Simulation summary

At the r²SCAN level, ZrIn₂SnO₆ in R32 shows a volume of 13.4 Å³/atom.
As measured, unstrained LuH2 (Fm-3m) has a highest zone-centre phonon of 1200 cm⁻¹ (powder, Raman spectroscopy). According to WC, fluorite-type LuH2 in Fm-3m (-3% biaxial strain in the (001) plane) (remark: without LO-TO splitting) has a top optical phonon of 1261 cm-1.
At the rVV10 level, AlB₃As₄ in Amm2 shows a density of 3.560 g/cm³, a mean distance to the nearest neighbour of 2.042 Å, a lattice constant a of 3.548 Å, a lattice constant b of 15.00 Å, a lattice constant c of 12.59 Å and a mean distance from the As site to its first shell of neighbours of 2.056 Å.
At the GGA-PBE level, In₂CdMgSc₂O₈ in Pm (remark: doubtful) shows a hole mass (harmonic mean over directions) of 3.161 m_e.
According to PET-MAD-S 1.6 (machine-learned potential), ZnCdO₂ in R3m (+3% (101̄0) biaxial strain) has a volume of 14.1 Å³/atom.
According to PW91, Ga₃PAs₂ in I4̄m2 (same cell size and shape as Al₃PAs₂) has a mean electron mass of 0.04 m_e.
As measured, unstrained OsAs2 (Pnnm) has an optical gap of 0.9 eV (298 K, diffuse reflectance). According to B3LYP, OsAs₂ in Pnnm (same cell size and shape as FeAs₂) has a computed band gap of 1.77 eV.
At the HSE03 level, an isolated sheet of PbSe shows an ionization energy of 4.60 eV.
At the LDA level, Hf2ZrS6 in P-3m1 shows a computed smallest direct gap of 1.328 eV.
At the PET-OMat-S (machine-learned potential) level, C₅SiN₈ in I4̄ shows a volume of 7.6 Å³/atom.
At the GFN1-xTB (tight binding) level, TaTi3Se8 in P-3m1 (+3.6% biaxial strain in the (0001) plane) (remark: doubtful: it relaxed to a cell whose proportions differ from the given one's by over 8%) shows a density of states within about 0.4 eV of the Fermi level of 1.004 states/eV per atom, an energy relative to the unstrained cell of 17.41 meV/atom and a mean in-plane stress, positive in tension of 3.529 GPa.
According to r²SCAN, Ni₂CoMo in F4̄3m has a net moment of 0.45 μB/atom.
In experiments on Sr2PdO3 (Immm), the volume is 15.05 Å³/atom (diffraction). According to r²SCAN, Sr2PdO3 in Immm has a volume of 15.1 Å³/atom.
According to PET-OMAD-S (machine-learned potential), Ga₂PAs in Cm has a volume of 21.4 Å³/atom.
At the AM05 level, NbTa₂N₃ in P6̄2m (-0.5% (0001) biaxial strain) shows a density of states within about 0.4 eV of the Fermi level of 0.078 states/eV per atom.
According to GGA-PBEsol, PtPd3Ge2Si2 in Pm (+2.25% shear strain between [100] and [010]) has a density of states within about 0.2 eV of the Fermi level of 0.254 states/eV per atom, an energy relative to the unstrained cell of 1.995 meV/atom and a shear stress of 1.849 GPa.